{"formula": "rutile SnO2", "case": "+1% [100] uniaxial strain", "xc": "rigid-ion Morse (force field)", "V/N [Å^3/atom]": 12.0, "lab value": "unstrained SnO2 (P42/mnm): volume = 11.92 Å³/atom (diffraction)"}
{"formula": "tetragonal NaAgCl2", "sg": "P4/mmm", "xc": "PBE0@PBE", "computed E_gap [eV]": 3.58}
{"formula": "hexagonal LiBr", "sg": "P63/mmc", "case": "under biaxial strain of -1% in the (10-10) plane", "xc": "GLLB-SC", "computed E_gap [eV]": 8.30, "lab value": "unstrained LiBr (rock salt, Fm-3m): band gap = 7.6 eV (mostly low-temperature values)"}
{"formula": "vacancy-ordered double perovskite Rb2TeCl6", "sg": "Fm-3m", "xc": "PBEsol", "remark": "without LO-TO splitting", "highest-frequency Γ mode without LO–TO splitting [1/cm]": 288, "lab value": "highest zone-centre phonon = 300 cm⁻¹ (powder, Raman)"}
{"formula": "tetragonal MgSnO2", "sg": "P4mm", "case": "at p = 6 GPa", "xc": "HSE06@PBE", "computed smallest valence-to-conduction band gap at the same k-point [eV]": 2.343}
{"formula": "monoclinic InGa2Al3P6", "sg": "Cm", "case": "+0.8% [001] uniaxial strain", "xc": "PBEsol", "hole effective mass (harmonic mean over directions) [mₑ]": 0.276, "energy relative to the unstrained structure [meV per atom]": 0.332, "stress along the uniaxial loading direction (positive for tension) [GPa]": 0.667}
{"formula": "cubic AgInCr4Se8", "sg": "F-43m", "case": "under biaxial strain of -1.5% in the (111) plane", "xc": "MACE-MPA-0 (machine-learned potential)", "V/N [Å^3/atom]": 22.4}
{"formula": "wurtzite H4NF", "case": "under biaxial strain of -1% in the (0001) plane", "xc": "LDA", "low-frequency dielectric constant": 3.8}
{"formula": "rhombohedral In2GaAlSe6", "sg": "R3", "case": "-1.5% [11-20] uniaxial strain", "xc": "PBE", "energy relative to the unstrained structure [meV per atom]": 1.121, "stress along the uniaxial loading direction (positive for tension) [GPa]": -0.966}
{"formula": "hexagonal TaWCo6", "sg": "P-6m2", "case": "under biaxial strain of +0.75% in the (0001) plane", "xc": "LDA", "V/N [Å^3/atom]": 11.2}
{"formula": "α-MgCl2", "sg": "R-3m", "case": "at p = 4 GPa", "xc": "PBE+D3(BJ)", "remark": "without LO-TO splitting", "highest-frequency Γ mode without LO–TO splitting [1/cm]": 368}
{"formula": "bcc W", "xc": "PBE", "N(E) within ~0.2 eV of E_F [states/eV per atom]": 0.448, "mean Fermi speed [10⁵ m/s]": 8.014, "Hill-averaged shear modulus G_H [GPa]": 148.3, "Young's modulus (Voigt–Reuss–Hill average) [GPa]": 382.7, "second-order elastic constant C11 [GPa]": 512.2, "second-order elastic constant C12 [GPa]": 200.4, "lab value": "shear modulus = 150 GPa (approximate), Young's modulus = 387 GPa (bcc alpha-W, surface Brillouin spectroscopy), C11 = 515 GPa (bcc, 298 K), C12 = 204 GPa (single crystal, 300 K)"}
{"formula": "trigonal NaInI4", "sg": "P3m1", "xc": "PBE+D3(BJ)", "bulk modulus B_0 [GPa]": 22}
{"formula": "matlockite PbFCl", "xc": "SCAN", "V/N [Å^3/atom]": 20.2, "lab value": "volume = 20.32 Å³/atom (diffraction)"}
{"formula": "trigonal IrCo2", "sg": "P-3m1", "xc": "SevenNet-l3i5 (machine-learned potential)", "V/N [Å^3/atom]": 12.4}
{"formula": "trigonal CoNiCu", "sg": "P3m1", "xc": "PBE", "V/N [Å^3/atom]": 11.2}